Calculated properties

We ran r2SCAN meta-GGA on La3Cu2Ga2 (C2/m) and found that its volume is 25 Å³/atom.

When CaF2 (P63/mmc) (at 4 GPa) is calculated with r2SCAN meta-GGA, the volume is 11 Å³/atom. As measured, CaF2 (Fm-3m) at ambient pressure has a volume of 13.58 Å³/atom (diffraction).

We ran HSE06 hybrid DFT on Ba2SiO4 (P21/m) (-2.4% biaxial strain in the (100) plane) and found that its volume is 18 Å³/atom. When unstrained Ba2SiO4 (Pnma) is measured, the volume is 15.84 Å³/atom (diffraction).

We ran PET-OMAD-S (machine-learned potential) on Nb3Mo2Ru (Cmmm) (+0.75% biaxial strain in the (001) plane) and found that its volume is 16 Å³/atom.

We ran GGA-PBEsol on Ti3MoAl2 (P4/mmm) and found that its volume is 16 Å³/atom.

We ran HISS on Ti2WRuN4 (P-6m2) and found that its volume is 10 Å³/atom.

We ran r2SCAN meta-GGA on Ag2O (Fd-3m) and found that its volume is 35 Å³/atom. In experiments on Ag2O (Pn-3m), the volume is 17.50 Å³/atom (diffraction).

When K2MoOCl5 (I4mm) is calculated with MACE-MPA-0 (machine-learned potential), the volume is 27 Å³/atom. When K2MoOCl5 (Pnma) is measured, the volume is 25.21 Å³/atom (diffraction).

When Hf2AuAl (I4/mmm) is calculated with LAK, the volume is 19 Å³/atom.

We ran r²SCAN+rVV10 on NbNi4 (R-3m) and found that its volume is 12 Å³/atom.

When Fe5Zn4Si (P4/mmm) is calculated with PET-OMat-S (machine-learned potential), the volume is 12 Å³/atom.

We ran EAM (force field) on WPt4Ag3 (I4/mmm) and found that its volume is 16 Å³/atom.

When RuCu3Al3 (R3m) is calculated with PET-OMat-S (machine-learned potential), the volume is 14 Å³/atom.

We ran GGA-PBEsol on Zn3SSeTe (Imm2) (+1.5% uniaxial strain along [010]) and found that its volume is 23 Å³/atom.

We ran PET-OMat-S (machine-learned potential) on BiNbO4 (Cmc21) (+1% uniaxial strain along [010]) and found that its volume is 15 Å³/atom. In experiments on unstrained BiNbO4 (P-1), the volume is 13.55 Å³/atom (diffraction).

We ran PET-OMAD-S (machine-learned potential) on AgSc2CSn (P4/mmm) and found that its volume is 17 Å³/atom.